Calculated properties

BaLa9Ge2S8 in Pmma was studied in r2SCAN, where its density equals 5.43 g/cm³, its energy above competing phases equals 14 meV/atom, its cohesive energy equals 5.61 eV/atom and its states at Fermi level equals 0.39 per eV per atom.
Ca3GeO in Pnma was studied in HSE06, where its volume equals 21.0 Å³/atom. Measurements on it find a volume of 21.12 Å³/atom (diffraction).